First-principles data

With PBE+U, we obtain for Ni2SO6 [P42/mnm] a net magnetic moment of 0.44 μB per atom. With PBE+U, we obtain for Sr3MnIrO6 [R-3c] a net magnetic moment of 0.36 μB per atom. With PBE+U, we obtain for FeVSbO6 [P42nm] a net magnetic moment of 0.44 μB per atom. With PBE, we obtain for La3FeAl2O9 [P4/mmm] (-3% uniaxial strain parallel to [001]) (remark: doubtful: the k-mesh, or the interpolation on it, may be too coarse) a net magnetic moment of 0.15 μB per atom. With PBE0, we obtain for MnNiP2S6 [C2] (-3.6% biaxial strain in the (001) plane) a net magnetic moment of 0.30 μB per atom. With PBE, we obtain for CeNO4 [Cmcm] (-1.5% uniaxial strain parallel to [100]) a net magnetic moment of 0.17 μB per atom. With revPBE, we obtain for a 2D form of VHf2S6 a net magnetic moment of 0.11 μB per atom. With r²SCAN, we obtain for YFeO3 [R-3] a net magnetic moment of 0.00 μB per atom. Calculations on TiCoNi2 [Amm2] with PBE yield a net magnetic moment of 0.21 μB per atom. With PBEsol, we obtain for zinc-blende MnSb a net magnetic moment of 1.99 μB per atom. As measured, MnSb (NiAs type, P63/mmc) has a saturation moment per atom of 1.75 μB (extrapolated to 0 K). Calculations on L10 FeNi (biaxial ε∥ = +2%, (001) plane) with RPBE yield a net magnetic moment of 1.64 μB per atom. Experiment gives unstrained Fe0.5Ni0.5 (alloy, Fm-3m) a saturation moment per atom of 1.65 μB (magnetisation). With rSCAN, we obtain for L12 WCo3 a net magnetic moment of 0.25 μB per atom. Calculations on Fe3Ni2 [P4/mmm] (biaxial ε∥ = -0.75%, (100) plane) with PBE yield a net magnetic moment of 1.79 μB per atom. In the lab, unstrained Fe0.6Ni0.4 (alloy, Fm-3m) shows a saturation moment per atom of 1.8 μB (experimental value quoted from Swartzendruber et al.). With LDA, we obtain for Mn2Co4InAl [R-3m] a net magnetic moment of 1.03 μB per atom. Calculations on NaCoV2O6 [C2/m] with PBE+U yield a net magnetic moment of 0.20 μB per atom. Calculations on Mn6RuPdN2 [P4/mmm] with LDA (remark: doubtful) yield a net magnetic moment of 1.01 μB per atom. With RPBE, we obtain for FeNiB [Fmmm] (-1.5% biaxial strain in the (100) plane) a net magnetic moment of 0.63 μB per atom. Calculations on Cu2VSiO5 [P21] with PBE+U yield a net magnetic moment of 0.23 μB per atom. With PBE, we obtain for CuCr2O4 [Fd-3m] (biaxial ε∥ = +1.5%, (111) plane) a net magnetic moment of 0.71 μB per atom. In experiments on unstrained CuCr2O4 (tetragonal spinel (c/a < 1), I41/amd), the saturation moment per atom is 0.071 μB (approximate). Calculations on RhPt2Ni [P3m1] (using the CoPt2Ni cell parameters) with LAK yield a net magnetic moment of 0.76 μB per atom. With LDA (VWN), we obtain for MnNi4 [R-3m] a net magnetic moment of 0.30 μB per atom. When Ni0.8Mn0.2 (alloy) is measured, the saturation moment per atom is 0.43 μB (96 K, at elevated temperature, not extrapolated to 0 K, magnetization). Calculations on MnS [Cmc21] with r2SCAN+rVV10 yield a net magnetic moment of 0.00 μB per atom. With HSE06, we obtain for cubic SrCoO3 (biaxial ε∥ = -0.8%, (001) plane) a net magnetic moment of 0.41 μB per atom. Measurements on unstrained SrCoO3 (cubic perovskite, Pm-3m) find a saturation moment per atom of 0.5 μB. With WC, we obtain for FeSe [P63/mmc] (at 3 GPa) a net magnetic moment of 1.21 μB per atom.